{"compound": "Mn3AlB4", "space_group": "Pmmm", "system": "Ga substituting for B (8-fold site), 1 in 16", "method": "GAM", "DOS near EF (about ±0.4 eV) [states/eV per atom]": 0.548, "spin polarization P close to the Fermi level [%]": 9.64, "total magnetic moment per cell [Bohr magnetons]": 17.99, "highest spin moment of any atom [Bohr magnetons]": 2.082}
{"compound": "Ca2Co4Ga5Ge", "space_group": "#8", "system": "middle pair", "method": "DFT-PBEsol", "DOS near EF (about ±0.4 eV) [states/eV per atom]": 0.637, "E(pair) − E(isolated defects) [eV]": -0.158}
{"compound": "Mn2AlB2 MAB phase", "space_group": "#65", "method": "DFT (r2SCAN)", "DOS near EF (about ±0.4 eV) [states/eV per atom]": 0.400, "spin polarization P close to the Fermi level [%]": 43.06, "highest spin moment of any atom [Bohr magnetons]": 0.533, "measured": "ordered moment = 0.71 μB (for Mn, 1.6 K, neutron powder diffraction)"}
{"compound": "Hf4ZrC2N3", "space_group": "#107", "system": "neutral missing zirconium atom (v_Zr), 50-atom cell", "method": "r²SCAN+SOC", "DOS near EF (about ±0.4 eV) [states/eV per atom]": 0.231}
{"compound": "fluorite-type PtIn2", "system": "gold at the indium position (Au_In), 1 in 16", "method": "DFT (r2SCAN)", "DOS near EF (about ±0.4 eV) [states/eV per atom]": 0.373}
{"compound": "TaNi6Cu5", "space_group": "#10", "system": "neutral tantalum-on-copper antisite (Ta_Cu) (next to 3 Cu, 8 Ni and 1 Ta), 24-atom cell", "method": "DFT-PBEsol", "DOS near EF (about ±0.4 eV) [states/eV per atom]": 0.550}
{"compound": "Hf3NbN4", "space_group": "#166", "system": "tantalum at the niobium position (Ta_Nb), 1 in 4", "method": "mBEEF", "DOS near EF (about ±0.4 eV) [states/eV per atom]": 0.315}
{"compound": "BaIrGaO6", "space_group": "P312", "method": "DFT (r2SCAN)", "DOS near EF (about ±0.4 eV) [states/eV per atom]": 0.570}
{"compound": "Ga6PSb5", "space_group": "#6", "system": "neutral missing antimony atom (v_Sb) (site 1 of 5), 24-atom cell", "method": "hybrid DFT (HSE06)", "DOS near EF (about ±0.4 eV) [states/eV per atom]": 0.218}
{"compound": "MnAl", "space_group": "#221", "system": "zinc at the manganese position (Zn_Mn), 1 in 16", "method": "hybrid DFT (HSE06)", "DOS near EF (about ±0.4 eV) [states/eV per atom]": 0.307, "spin polarization P close to the Fermi level [%]": -49.99, "total magnetic moment per cell [Bohr magnetons]": 54.47, "highest spin moment of any atom [Bohr magnetons]": 4.026}
{"compound": "rhombohedral Sb", "space_group": "#166", "system": "substitutional yttrium impurity (Y_Sb), 6.25% Y", "method": "rSCAN", "DOS near EF (about ±0.4 eV) [states/eV per atom]": 0.152}
{"compound": "Ir2RhPt", "space_group": "#123", "system": "neutral platinum-on-iridium antisite (Pt_Ir), 32-atom cell", "method": "DFT (LDA)", "DOS near EF (about ±0.4 eV) [states/eV per atom]": 1.317}
{"compound": "CaMg2Au2", "space_group": "I4/mmm", "system": "Li substituting for Mg, 1 in 10", "method": "r²SCAN-L", "DOS near EF (about ±0.4 eV) [states/eV per atom]": 0.429}
{"compound": "V2W6CN7", "space_group": "P3m1", "system": "S substituting for N (site 3 of 7), 14.3% S", "method": "SCAN+rVV10", "DOS near EF (about ±0.4 eV) [states/eV per atom]": 0.418}
{"compound": "Ca2Pt4ZnSi3", "space_group": "#115", "method": "hybrid DFT (HSE06)", "DOS near EF (about ±0.4 eV) [states/eV per atom]": 0.425}
{"compound": "Mg2TaPd9", "space_group": "#123", "system": "neutral missing palladium atom (v_Pd) (site 1 of 4), 24-atom cell", "method": "r²SCAN+SOC", "DOS near EF (about ±0.4 eV) [states/eV per atom]": 0.653}
{"compound": "Nb2F5", "space_group": "Im-3m", "system": "neutral Nb interstitial, 42-atom cell", "method": "DFT-PBEsol", "remark": "doubtful: the average over energy may be far from the value at the Fermi level itself, and can even change the other way", "DOS near EF (about ±0.4 eV) [states/eV per atom]": 0.134}
{"compound": "HfPd9Bi2", "space_group": "#123", "system": "neutral missing palladium atom (v_Pd) (site 2 of 4), 24-atom cell", "method": "hybrid DFT (HSE06)", "DOS near EF (about ±0.4 eV) [states/eV per atom]": 0.360}
{"compound": "Ba2Mg3AlGe4", "space_group": "#115", "system": "arsenic at the germanium position (As_Ge) (site 1 of 3), 25% As", "method": "vdW-DF-C09", "DOS near EF (about ±0.4 eV) [states/eV per atom]": 0.230}
{"compound": "Ti2MoSeTe5", "space_group": "Cm", "method": "optB88-vdW", "DOS near EF (about ±0.4 eV) [states/eV per atom]": 0.774}
{"compound": "ScNiCuSn", "space_group": "#216", "method": "DFT (LDA)", "DOS near EF (about ±0.4 eV) [states/eV per atom]": 0.429}
{"compound": "TaS2", "space_group": "R-3m", "system": "O substituting for S (site 1 of 2), 1 in 16", "method": "DFT (r2SCAN)", "DOS near EF (about ±0.4 eV) [states/eV per atom]": 0.447}
{"compound": "V6GeSb", "space_group": "#200", "system": "neutral nitrogen interstitial (N_i), 32-atom cell", "method": "DFT (r2SCAN)", "DOS near EF (about ±0.4 eV) [states/eV per atom]": 0.828}
{"compound": "Fe11Si", "space_group": "C2/m", "method": "HSEsol", "DOS near EF (about ±0.4 eV) [states/eV per atom]": 0.392, "spin polarization P close to the Fermi level [%]": -38.82, "highest spin moment of any atom [Bohr magnetons]": 3.049}
{"compound": "Ca3Ni2Sn4", "space_group": "#12", "system": "aluminum at the tin position (Al_Sn) (9-fold site), 1 in 16", "method": "hybrid DFT (HSE06)", "DOS near EF (about ±0.4 eV) [states/eV per atom]": 0.374}
{"compound": "MnRu2As", "space_group": "P4/mmm", "method": "DFT-PBEsol", "DOS near EF (about ±0.4 eV) [states/eV per atom]": 0.616, "spin polarization P close to the Fermi level [%]": 48.23, "highest spin moment of any atom [Bohr magnetons]": 3.265}
{"compound": "ScRhNi2B", "space_group": "#123", "system": "neutral missing rhodium atom (v_Rh), 30-atom cell", "method": "HSE12", "DOS near EF (about ±0.4 eV) [states/eV per atom]": 0.287}
{"compound": "Sc2ZrNi4Si4", "space_group": "#71", "method": "rSCAN", "DOS near EF (about ±0.4 eV) [states/eV per atom]": 0.498}
{"compound": "Mg4Rh8Al3Si", "space_group": "#221", "method": "hybrid DFT (HSE06)", "remark": "doubtful", "DOS near EF (about ±0.4 eV) [states/eV per atom]": 0.209, "mixing energy relative to MgRh2Si and MgRh2Al in the Fm-3m structure [meV atom⁻¹]": -30.12}
{"compound": "MgSc3Ru2", "space_group": "#123", "method": "DFT (r2SCAN)", "DOS near EF (about ±0.4 eV) [states/eV per atom]": 0.545}
{"compound": "Ba2Bi", "space_group": "#139", "system": "tin at the bismuth position (Sn_Bi), 1 in 10", "method": "DFT-PBEsol", "remark": "doubtful: the average over energy may be far from the value at the Fermi level itself, and can even change the other way", "DOS near EF (about ±0.4 eV) [states/eV per atom]": 0.598}
{"compound": "CaAu8Al4", "space_group": "#12", "method": "DFT (r2SCAN)", "DOS near EF (about ±0.4 eV) [states/eV per atom]": 0.299}